At the r2SCAN level, Fe$_{2}$Co [#139] (at 4 GPa) shows an a-axis lattice constant of 2.814 Å, a length of lattice vector c of 8.556 Å, a density of 8.366 g/cm3, an average nearest-neighbor distance of 2.432 Å, a shortest Co nearest-neighbour distance of 2.432 Å and a first-shell Co bond distance (max.) of 2.432 Å.
At the PET-MAD-S 1.6 (machine-learned potential) level, LiBaBi [#194] shows a lowest q = 0 optical phonon frequency ν$_{opt}$ (minus sign if imaginary) of 54.61 cm-1.
According to GAM, CsRbHOCl [#1] (+1.5% biaxial strain in the (001) plane) has a lowest q = 0 optical phonon frequency ν$_{opt}$ (minus sign if imaginary) of 36.98 cm-1.
At the M06-SX level, Cd2HgZnSe3S [Pmm2] (+2.4% biaxial strain in the (001) plane) shows a computed minimum direct energy gap of 1.314 eV.
At the PET-MAD-S 1.6 (machine-learned potential) level, InAlPSb [#160] (-3.6% biaxial strain in the (0001) plane, other dimensions held) shows a ΔE vs. the undeformed cell of 29.93 meV/atom and a mean in-plane normal stress in the tension-positive convention of -5.267 GPa.
At the MACE-MPA-0 (machine-learned potential) level, ScZn2 [P6/mmm] shows a Hill-averaged shear modulus G$_{H}$ of 48.51 GPa, a Young's modulus (Voigt–Reuss–Hill average) of 119.1 GPa, a single-crystal elastic constant C11 of 164.9 GPa, a single-crystal elastic constant C12 of 43.62 GPa, a single-crystal elastic constant C13 of 38.79 GPa and a single-crystal elastic constant C33 of 102.0 GPa.
At the PBEsol+DMFT level, WMo2Ni [I4/mmm] shows a maximum long-time d-shell magnetic moment in the paramagnetic phase of 0.117 μB, a largest equal-time local magnetic moment of any d shell of 1.767 μB and a mass enhancement m*/m of 1.153.
At the r2SCAN level, CoAl$_{2}$Si [#194] shows a heat of formation of -0.23 eV per atom.
According to PBEsol, Mn2AlGe [I4mm] (remark: without LO-TO splitting) has a highest-frequency Γ mode without LO–TO splitting of 433 cm-1.
At the PBEsol+D3 level, Cd2Pb2SSe2Te [Amm2] shows a hole effective mass (harmonic mean over directions) of 0.572 mₑ.
At the r2SCAN level, wurtzite boron arsenide (+0.5% biaxial strain in the (10-10) plane) (remark: without LO-TO splitting) shows a highest-frequency Γ mode without LO–TO splitting of 700 cm-1. Experiment gives unstrained BAs (zinc blende, F-43m) a highest zone-centre phonon of 698 cm⁻¹ (single crystal, 294 K, Raman spectroscopy).
At the TM level, Cu$_{2}$NiPbO$_{4}$ [#10] (remark: not the ground state) shows a computed band gap of 0.00 eV.
At the PET-OMat-S (machine-learned potential) level, LiIn$_{5}$ [#123] (remark: without LO-TO splitting) shows a highest-frequency Γ mode without LO–TO splitting of 256 cm-1.
According to HSE06, In3GaAlSb5 [Cm] has a conduction-band effective mass of 0.04 mₑ.
At the evGW0@r2SCAN level, BeZn$_{2}$CdS$_{4}$ [#111] (on the lattice of BeZn2CdSe4) shows a computed minimum direct energy gap of 3.040 eV.
According to DD-RSH-CAM, K2CdSiS4 [I-42m] has a computed band gap of 4.92 eV.
At the MACE-MPA-0 (machine-learned potential) level, B$_{4}$P$_{3}$Sb [#156] shows a cell volume per atom of 13.4 Å^3/atom.
According to PET-OMat-S (machine-learned potential), Al$_{2}$GaN$_{2}$As [#156] (remark: without LO-TO splitting) has a highest-frequency Γ mode without LO–TO splitting of 611 cm-1.
At the HSE06 level, MnP-type nickel monosilicide (+2% uniaxial strain along [100]) shows a lowest q = 0 optical phonon frequency ν$_{opt}$ (minus sign if imaginary) of 159.8 cm-1.
According to r2SCAN, Pt$_{2}$Pd$_{2}$In [#71] has a cell volume per atom of 16.0 Å^3/atom.
According to TASK, CsRb$_{3}$As$_{4}$H$_{4}$ [#1] has a hole effective mass (harmonic mean over directions) of 0.819 mₑ.
At the HISS level, HgBe$_{3}$S$_{2}$Te$_{2}$ [#8] shows an electronic DOS in a window of about ±0.4 eV centered on the Fermi energy of 0.140 states/eV per atom.
At the LDA level, RbP3 [I4/mcm] shows a cell volume per atom of 29.4 Å^3/atom.
According to r2SCAN, ZrV$_{3}$In$_{2}$C$_{2}$ [#156] has a basal-plane resistivity due to electron-phonon scattering at room temperature of 58.53 μΩ-cm, a phonon-limited resistivity along the c axis at room temperature of 195.6 μΩ-cm, a dimensionless electron–phonon coupling λ$_{el}$-ph of 0.491 and an electron mean free path (EMFP) at room temperature of 3.134 nm.